Simulation summary

| crystal | system | functional | result | lab value |
|---|---|---|---|---|
| zinc blende silver(I) bromide | +1% biaxial strain in the (001) plane | PBEsol+D3(BJ) | V/N 27.9 Å³ per atom | unstrained AgBr (Fm-3m): volume 24.07 Å³/atom (diffraction) |
| CaFe2O4-type Co2CaO4 | +0.5% uniaxial strain along [100] | r2SCAN | a-axis length 8.824 Å; lattice constant b 2.904 Å; cell parameter along the c axis 10.25 Å; calculated density 5.615 g cm⁻³; mean distance to the closest neighbouring atom 1.971 Å; shortest Ca–X distance (X in the first shell) 2.324 Å | Co2CaO4 (Pnma): a = 8.789, b = 2.901, c = 10.282 Å (powder X-ray diffraction, on the paper's own axes) |